DFT results

## AlB3N4 [Imm2], at 1.5 GPa
r2SCAN+D4 results
theoretical energy gap: 3.0 eV

## AlBNP [P-6m2], +2% biaxial strain in the (0001) plane
AM05 results
remark: doubtful: the gap is so narrow that the bands may be crossed or inverted
theoretical energy gap: 0.1 eV

## Ag3Zn3AlSn [Pm], on the lattice of Ag3Zn3InSn
DFT (LDA) results
theoretical energy gap: 0.0 eV

## HfSnGe4Si2O16 [Cm], -3% biaxial strain in the (100) plane, other dimensions held
DFT (r2SCAN) results
theoretical energy gap: 3.7 eV

## SnSiO4 [P321], on the lattice of GeSiO4
DFT (LDA) results
theoretical energy gap: 2.3 eV

## white tin (Sn), +3% biaxial strain in the (001) plane, other dimensions held
PBE+SOC results
theoretical energy gap: 0.0 eV
measured: unstrained Sn (I41/amd): band gap 0 eV (a metal, no gap)

## OsAgS3 [R3c], +2% biaxial strain in the (0001) plane
revPBE results
theoretical energy gap: 0.0 eV

## ordered SnS0.5Se0.5Te [Cm]
rVV10 results
theoretical energy gap: 0.0 eV

## Mg2CdZnO4 [P3m1], +4.5% shear strain between [1-100] and [0001]
RPBE results
theoretical energy gap: 1.1 eV

## wurtzite AlAs
hybrid DFT (HSE06) results
theoretical energy gap: 2.4 eV
measured: AlAs (zincblende, F-43m): band gap 2.15 eV (300 K, indirect)

## Ti [Fm-3m]
SCAN results
theoretical energy gap: 0.0 eV
measured: Ti (P63/mmc): band gap 0 eV (a metal, no gap)

## HfCoGa5 [P4/mmm]
LAK results
theoretical energy gap: 0.0 eV